Computed values

formula & space group & case & theory & remark & work function [eV] & lab value \\
\hline
Co2PBr & P-6m2 & (11-20) surface, 9.8 Å film & PBE & - & 5.36 & - \\
ordered W0.5Mo0.5Si2 & #12 & (100) facet, slab thickness = 3.9 Å & AM05 & - & 4.34 & - \\
MnP-type NiSi & #62 & (100) facet, slab thickness = 13.0 Å & PBEsol & - & 4.92 & NiSi (Pnma): work function = 4.84 eV (approximate value) \\
SrMgScCd & #99 & (110) facet, slab thickness = 7.8 Å & PBE & - & 3.03 & - \\
NiCu & - & (100) film, about 8 Å thick ({111} on the underlying cubic axes) & PBEsol & - & 5.16 & - \\
BaSi2 & #191 & (11-20) facet, slab thickness = 4.1 Å & PBE & - & 3.30 & - \\
Bi3Se4 & - & selenium-site chlorine (Cl_Se) (6-fold site) in a sheet, sublattice concentration 1/16 & PBE & - & 4.61 & - \\
Zr2PtCu & - & (110) slab, ~9 Å thick, outermost Cu replaced by Li & PBEsol & - & 3.86 & - \\
Ti2PbBiO6 & #146 & nanosheet, 2L & rVV10 & doubtful & 2.95 & - \\
marcasite-type RuSb2 & #58 & (100) facet, slab thickness = 15.0 Å & LAK & - & 4.53 & - \\
NiFe & #166 & (11-20) facet, slab thickness = 8.8 Å & PBE & - & 4.29 & - \\
TiNbRu2 & #123 & (110) facet, slab thickness = 6.5 Å & PBEsol & - & 4.61 & - \\
Cu3Au-type MnPt3 & - & (111) facet, slab thickness = 9.1 Å & r2SCAN & - & 5.12 & - \\
AgFeAs & #129 & (001) facet, slab thickness = 18.3 Å & r2SCAN & doubtful & 3.47 & - \\
IrPtGeSi & #11 & (010) facet, slab thickness = 7.2 Å & LDA & - & 5.05 & - \\
rock-salt InN & Fm-3m & (110) surface, 11.5 Å film & optB86b-vdW & - & 4.65 & - \\
HfTiN & Cmmm & (010) surface, 7.5 Å film & PBE & - & 3.57 & - \\
CuHFCl & #160 & nanosheet, 4L & PBE+D3 & doubtful & 8.93 & - \\
CoCuAl2 & #67 & (110) facet, slab thickness = 8.5 Å & LDA & - & 4.89 & - \\
NiAg3 & P4/mmm & (110) surface, 4.0 Å film & PBE & - & 4.73 & - \\
Ni3Cu3Al2 & #166 & (11-20) facet, slab thickness = 10.2 Å & PBE & - & 4.80 & - \\
Ti2NbCN2 & #71 & (001) facet, slab thickness = 18.3 Å & PBE & - & 3.19 & - \\
Mo & Im-3m & (110) surface, 8.9 Å film & r2SCAN+rVV10 & - & 4.76 & work function = 4.95 eV ((110) face) \\
CsCl-type AlRu & - & (110) facet, slab thickness = 10.5 Å & LDA & - & 4.97 & - \\
YCI & #12 & nanosheet, 1 monolayer & optB88-vdW & - & 4.42 & - \\
CrFeNiCu & #99 & (110) facet, slab thickness = 3.4 Å & PBEsol & - & 4.65 & - \\
Ir2Pd3 & #71 & (001) facet, slab thickness = 20.3 Å & vdW-DF-cx & - & 4.93 & - \\
Au3CuSn4 & C2/m & (100) surface, 5.4 Å film & r2SCAN & - & 4.55 & - \\
BiSbSTe2 & #160 & nanosheet, 3L & LDA & doubtful & 4.36 & - \\
HfSeTe & #10 & nanosheet, 1 monolayer & HSEsol & doubtful: the step to a band edge, which was taken from another method's bands, may not hold here & 4.97 & - \\
AlB2-type ZrB2 & - & (11-20) facet, slab thickness = 9.4 Å & r2SCAN & - & 3.94 & ZrB2 (P6/mmm): work function = 3.67 eV (extrapolated to 0 K; increases linearly with temperature, thermionic emission) \\
rock-salt ZrN & - & (001) facet, slab thickness = 13.7 Å & PBEsol & - & 2.35 & ZrN (Fm-3m): work function = 3.9 eV \\